DFT results

formula; space group; lab value; theory; result
Mg4HfAu5; P4/mmm; -; r2SCAN meta-GGA; "imaginary part of the dielectric constant due to interband transitions at 0.5 eV 114; imaginary part of the dielectric constant due to interband transitions at 0.75 eV 55; imaginary part of the dielectric constant due to interband transitions at 1 eV 33; imaginary part of the dielectric constant due to interband transitions at 1.25 eV 25; imaginary part of the dielectric constant due to interband transitions at 1.5 eV 24; imaginary part of the dielectric constant due to interband transitions at 2 eV 15"
MoTaTi; Cm, No. 8; -; r2SCAN meta-GGA; "real part of the dielectric function at 633 nm -1.2; imaginary part of the dielectric function at 633 nm 23"
KH2PO2 (potassium phosphinate); C2/c, No. 15; -; r2SCAN shifted to the HSE06 gap; "static refractive index n(0) 1.54; electronic dielectric constant 2.38; refractive index at 589 nm 1.56; birefringence Δn at long wavelengths 0.049; birefringence Δn at 589 nm 0.050; V_d 60"
N2H8Cu3P4O12F4; P2_1/c, No. 14; volume 10.22 Å³/atom (120 K, diffraction); r2SCAN+rVV10; V/N 10.0 A^3/atom